First-principles data

[r2SCAN meta-GGA] tetragonal HfO₄Zr in P4̄m2: calculated smallest direct gap = 4.833 eV
[r2SCAN+D3(BJ)] rhombohedral NbSTe in R3m: density = 6.016 g/cm^3, mean nearest-neighbour (NN) spacing = 2.582 angstrom, cell parameter a = 3.508 angstrom, c lattice constant = 19.62 angstrom, mean distance d_avg of the 3 nearest atoms from the Nb site = 2.470 angstrom
[PBE+D3] rhombohedral AsIn₂P in R3m: E_form = -0.25 eV atom⁻¹
[DFT (PBE)] trigonal CdTe₂Zn in P3m1, (0001)-plane biaxial strain: -2.4%, cell clamped out of plane: mean nearest-neighbour (NN) spacing = 2.691 angstrom, minimum first-shell distance around Te = 2.650 angstrom, largest Te–ligand distance in the first coordination shell = 2.817 angstrom
[DFT (PBE)] rhombohedral C₄Nb₂TaW in R3m: calculated VBM–CBM gap = 0.00 eV
[rSCAN] rock-salt BaSe in Fm-3m: Poisson's ratio from the Hill-averaged bulk and shear moduli = 0.250, longitudinal sound speed in the polycrystalline material = 3.779 km s⁻¹, polycrystalline transverse sound velocity = 2.183 km s⁻¹, Debye temperature ΘD from the average sound velocity = 216.7 K
[SevenNet-0 (machine-learned potential)] tetragonal AsBr₆Cs₂Li in P4/mmm: bulk modulus K = 17 GPa
[r2SCAN meta-GGA] monoclinic BaCaHfO₆Zr in Pm, under uniaxial strain of +3% in the [100] direction: electron effective mass = 0.74 m_e
[DFT (PBEsol)] tetragonal O₃PbZr in P4mm, (001) plane strained biaxially by +2% (remark: without LO-TO splitting): ω_max(Γ) = 543 cm⁻¹
[DFT (PBEsol)] cubic Cl₆Cs₂NaY in Fm3̄m: density = 3.241 g/cm^3, mean nearest-neighbour (NN) spacing = 2.848 angstrom, cell parameter a = 10.66 angstrom, mean distance d_avg of the 6 nearest atoms from the Na site = 2.725 angstrom; vs experimental value: a = 10.74 Å (diffraction)
[PET-MAD-S 1.6 (machine-learned potential)] hexagonal MoN₃W₂ in P6̄m2, (0001)-plane biaxial strain: +2%, cell clamped out of plane (remark: without LO-TO splitting): ω_max(Γ) = 467 cm⁻¹
[DFT-LDA] monoclinic Mg₂O₈Sn₃ in C2/m: cell volume per atom = 12.2 A^3/atom
[PET-MAD-S 1.6 (machine-learned potential)] TaBiI in P3m1 (remark: doubtful: it includes the strain energy of another functional's geometry): E_form = 0.11 eV atom⁻¹
[GFN1-xTB (tight binding)] FeSi-type CoSi: cell volume per atom = 11.5 A^3/atom
[DFT (PBE)] cubic KLaO₆Sn₂ in Fm3̄m: Voigt–Reuss–Hill shear modulus = 85.37 GPa, Young's modulus E in the Hill approximation = 214.8 GPa, elastic stiffness constant C12 = 80.63 GPa, elastic stiffness constant C44 = 76.39 GPa, polycrystalline transverse sound velocity = 3.721 km s⁻¹
[DFT (PBE)] trigonal PbSSeZn in P3m1, pressure: 4 GPa: relative change in volume ΔV/V0 = -8.538 %
[DFT (PBE)] alpha-AlNaO₂, (0001) plane strained biaxially by -1.2%: E(ε) − E(0) = 3.760 meV per atom, ⟨σ∥⟩ (tension positive) = -4.922 GPa
[DFT (PBEsol)] tetragonal Br₂Pb in P4₂/mnm, (001) plane strained biaxially by -1%: electron effective mass = 0.48 m_e
[r2SCAN meta-GGA] AgBr in F-43m, +1.5% biaxial strain in the (001) plane, other dimensions held: hole eff. mass (directional harmonic avg.) = 0.675 m_e, E(ε) − E(0) = 2.574 meV per atom, ⟨σ∥⟩ (tension positive) = 0.918 GPa; vs experimental value: unstrained AgBr (Fm-3m): hole mass = 0.79 m_e (single crystal, polaron mass; one of two values from band anisotropy, cyclotron resonance)
[DFT (PBEsol)] 4H-Ge in P6₃/mmc, (0001) plane strained biaxially by +3%: cell parameter a = 4.122 angstrom, c lattice constant = 12.99 angstrom, density = 5.050 g/cm^3, mean nearest-neighbour (NN) spacing = 2.470 angstrom, minimum first-shell distance around Ge = 2.456 angstrom, largest Ge–ligand distance in the first coordination shell = 2.503 angstrom; vs experimental value: unstrained Ge (4-layer polytype, P63/mmc): a = 3.99, c = 13.107 Å (powder X-ray diffraction refinement); unstrained Ge (α, Fd-3m): density = 5.32 g/cm³
[SCAN] cubic AlS₃Y in Pm3̄m, pressure: 2.5 GPa (remark: doubtful): DOS within ~0.2 eV of EF = 0.059 states/eV per atom
[rev-vdW-DF2] CdO₄Pb₃, ultrathin sheet, both in-plane lattice constants changed by +0.8%: mean nearest-neighbour (NN) spacing = 2.311 angstrom, geometric thickness (center to center of the outermost atoms) = 6.436 angstrom, minimum first-shell distance around O = 2.204 angstrom, largest O–ligand distance in the first coordination shell = 2.377 angstrom
[DFT (PBEsol)] trigonal CrPtSe₄ in P3̄m1: DOS within ~0.2 eV of EF = 0.374 states/eV per atom, spin polarisation near the Fermi level = 56.98 %, maximum atom-resolved spin moment = 2.633 μ_B
[optB88-vdW] cubic C₂CdMgSc₆ in Fm3̄m: DOS within ~0.2 eV of EF = 1.354 states/eV per atom
[HSEsol] O₅V₂, ultrathin sheet, both in-plane lattice constants changed by +1.5%: calculated smallest direct gap = 3.186 eV
[DFT (PBEsol)] monoclinic Al₅BN₃P₃ in Cm, pressure: 3 GPa: cell parameter a = 12.39 angstrom, cell length b = 3.328 angstrom, c lattice constant = 8.189 angstrom, density = 2.880 g/cm^3, mean nearest-neighbour (NN) spacing = 1.936 angstrom
[DFT (PBE)] monoclinic InN₂Y in P2₁/m: calculated VBM–CBM gap = 0.78 eV
[DFT (PBEsol)] trigonal GeSi in P3̄m1: Voigt–Reuss–Hill shear modulus = 54.52 GPa, Young's modulus E in the Hill approximation = 133.6 GPa, elastic stiffness constant C11 = 162.1 GPa, elastic stiffness constant C12 = 47.23 GPa, elastic stiffness constant C13 = 30.46 GPa, elastic stiffness constant C33 = 188.5 GPa
[DFT (PBE)] InGaO3 in P63/mmc: density = 6.429 g/cm^3, mean nearest-neighbour (NN) spacing = 2.017 angstrom, cell parameter a = 3.369 angstrom, c lattice constant = 12.22 angstrom, mean distance d_avg of the 6 nearest atoms from the In site = 2.218 angstrom; vs experimental value: a = 3.31, c = 12.039 Å (database record of J. Inorg. Nucl. Chem. 30)
[DFT (PBEsol)] trigonal O₆Si₂Ti in P3̄m1: density = 4.425 g/cm^3, mean nearest-neighbour (NN) spacing = 1.832 angstrom, cell parameter a = 3.455 angstrom, c lattice constant = 7.261 angstrom, mean distance d_avg of the 8 nearest atoms from the Si site = 1.987 angstrom
[PBE+U] triclinic Fe₂O₈Pd₃Pt in P1̄: cell volume per atom = 11.6 A^3/atom
[PET-OMat-S (machine-learned potential)] TaGe2Sb in R3m (remark: doubtful: it relaxed to a cell whose proportions differ from the given one's by over 8%): cell volume per atom = 21.2 A^3/atom